Formula; Symmetry; Case; Functional; Remark; Result; experiment
Hf₂Mn₃Ta; P6₃/mmc, #194; -; r²SCAN; -; net magnetic moment μ 0.00 μ_B/atom; -
HfSiO4; I41/amd; -; r²SCAN; without LO-TO splitting; highest Γ-point phonon frequency 1028 1/cm; highest zone-centre phonon = 1022 cm⁻¹ (powder, Raman spectroscopy)
CsCl-type CoZr(211); -; -; r²SCAN; -; specific surface energy 2.18 J m-2; -
Cu5As2; Ibam; -; r2SCAN, from the optical spectrum; -; conduction-electron plasma energy 4.80 eV; -
CsCu₃O₂; P3̄m1, #164; -; r2SCAN+U; -; V/N 20.9 Å^3/atom; volume = 21.65 Å³/atom (diffraction)
BiNbO4; Pbcn; -; r2SCAN+rVV10; -; V/N 14.0 Å^3/atom; BiNbO4 (P-1): volume = 13.55 Å³/atom (diffraction)
Hf₃Sn; I4/mmm, #139; -; r²SCAN; -; formation energy per atom -0.28 eV/atom; -
Gd4Te7; P-4m2; -; r²SCAN; the magnetic order is undecided; "maximum local moment m_max 7.06 Bohr magnetons; saturation magnetic polarisation Js 0.96 T; spin polarization ratio at the Fermi energy (absolute value) 8 %; magnetic energy difference ΔE = E_other − EFM (lowest-energy other order) 1 meV per magnetic atom"; -
Zn2GaO2N; P63mc; -; DD-r2SCANH with spin-orbit coupling; -; calculated energy gap 3.14 eV; -
Ni₁₁O₁₃Zn₂; Immm, #71; -; Boltzmann equation in r2SCAN+U; -; average phonon linewidth-to-frequency ratio at 300 K from the Boltzmann transport equation with r2SCAN+U 1.87 %; -
low-temperature monoclinic BiO₄P; -; -; r2SCAN+rVV10; -; "G 53 GPa; Young modulus 138 GPa"; -
Mo₂Nb₃Ru; Cmmm, #65; -; r²SCAN; -; "ρ 9.66 g/cm³; formation energy ΔEcp relative to the most competing phases 3 meV per atom; cohesive energy 6.38 eV/atom; Fermi-level density of states 0.57 per eV per atom"; -
In2TiO5; Pnma; -; r2SCAN, on the structure from r2SCANh; -; high-frequency dielectric constant calculated with r2SCAN 4.94; -
pyrochlore Nd₂O₇Pt₂; -; temperature: 300, mass of: Pt, mass: 118.7; Boltzmann equation in the hybrid HSE06, with Pt's mass set to 118.7; -; "coherence fraction κC/κL at 300 K (HSE06 phonon BTE, one element's mass changed) 3.90 %; HSE06-BTE ratio of four-phonon to total scattering for heat-conducting modes at T = 300 K, with the mass of one atomic species altered 6.1 %; phonon mean free path at 50% cumulative lattice thermal conductivity at 300 K (BTE, HSE06, one element's mass changed) 187.3 nm; κL along a at 300 K (HSE06 BTE, one element's mass changed) 13.59 W/(m·K); κL along b at 300 K (BTE, HSE06, one element's mass modified) 13.59 W/(m·K); κ_lat,c (300 K, BTE, HSE06, mass substitution on one element) 13.59 W/(m·K)"; -
O₆SrW₂; C2/m, #12; -; AMSET without the carriers' screening of phonons (r2SCAN's bands fitted to HSE06's, with spin-orbit coupling); -; "POP share of the total electron scattering rate at 900 K (pure crystal) 94 %; n-type power factor anisotropy at 900 K (AMSET, best-axis peak over worst-axis value at the same doping) 12.5; maximum n-type power factor along the best axis at 900 K (AMSET) 3.7 μW/(cm K²); AMSET n-type conductivity at 900 K for n = 10¹⁹ cm⁻³ 0.00 S/cm; μn from AMSET at 900 K and 10¹⁹ electrons/cm³ 0.0 cm2/V·s"; -
C₄RuSc₃(112); Immm, #71; -; r²SCAN; -; electron work function 3.49 eV; -
Cu2CdSiTe2Se2; Fmm2; -; strained cells' levels (r2SCAN, without spin-orbit coupling); -; deformation potential E_def of the valence band 1.9 eV; -
Au₇Cs₄Sn₂; R3̄m, #166; -; r2SCAN, from the optical spectrum; -; conduction-electron plasma energy 2.35 eV; -
beta-La₂O₆W; -; -; r²SCAN; -; bulk modulus 130 GPa; -
Li₂SnSrTe₄; I4̄2m, #121; -; HSE06; -; net magnetic moment μ 0.00 μ_B/atom; -
SmAlO3; Pnma; -; DD-r2SCANH; 4f levels left out; bandgap difference (lowest direct − fundamental, DD-r2SCANH) 0.02 eV; -
Cu6TaNbS8; P-4m2; temperature: 300, mass of: Ta, mass: 92.9; Boltzmann equation in r2SCAN, with Ta's mass set to 92.9; -; "wave-like tunneling fraction of the lattice thermal conductivity at 300 K from the Boltzmann transport equation in r2SCAN with the mass of one element altered 3.13 %; four-phonon scattering fraction for heat-carrying modes at 300 K from the Boltzmann transport equation with r2SCAN and an altered atomic mass for one element 9.4 %; Λ50 at 300 K (phonon BTE, r2SCAN, mass of one element changed) 44.9 nm; BTE-calculated LTC along the a axis at 300 K using r2SCAN with one element assigned a different mass 4.27 W/(m·K); κL along b at 300 K (r2SCAN, phonon BTE, modified mass for one element) 4.27 W/(m·K); r²SCAN Boltzmann transport lattice thermal conductivity κ_lat along c at 300 K with an artificial mass for one element 4.14 W/(m·K)"; -
Ba₄Mg; I4/mmm, #139; -; GGA-PBEsol; -; bulk modulus 10 GPa; -
NiAs-type ScTe; P63/mmc; -; GGA-PBEsol; -; calculated energy gap 0.00 eV; -